Simulation summary

Crystal	Space group	Theory	Calculated band gap [eV]	experimental value
β-VAgO₃	Cm, no. 8	an optimally tuned hybrid with spin-orbit coupling	3.5	-
ordered GeSe₀.₇₅S₀.₂₅	Pmn2₁, no. 31	G0W0 with spin-orbit coupling	1.1	GeSe0.75S0.25 (alloy, Pnma): band gap = 1.27 eV (nanostructure, diffuse reflectance)
ZnBi₂B₂O₇	Pba2, no. 32	HSE06 hybrid DFT	3.7	ZnBi2B2O7 (phase not stated): band gap = 3.03 eV
ScBiSr₂O₆	P2₁/c, no. 14	HSE06 hybrid DFT	3.8	-
ZnIn2GeN4	Pc	HSE06 hybrid DFT	1.6	-
AlHg₂CuS₄	I4̄, no. 82	DD-RSH-CAM with spin-orbit coupling	1.8	-
ZnCu₂GeTeS₃	P1, no. 1	HSE06 hybrid DFT	1.6	-
HgMgSi₂As₄	I4̄, no. 82	DD-RSH-CAM with spin-orbit coupling	1.5	-
Sn₃Ti₂	P4/m, no. 83	DFT (PBEsol)	0.0	-
CoMgSrN₂	C2/m, no. 12	HSE06 hybrid DFT	1.9	-
Cd₃Hg₂SeS₄	I4̄m2, no. 119	HSE06 hybrid DFT	1.0	-
HgC₄F₆	P1̄, no. 2	HSE06+D3	5.0	-
wolframite-type MnMoO4	P2/c	r²SCANh	2.2	-
CsBrF4	Immm	HSE06+D3	5.4	-
Sc₃AsTe₂	C2/m, no. 12	r2SCAN meta-GGA	0.0	-
SnNaSbTe₃	P3m1, no. 156	HSE06 hybrid DFT	0.8	-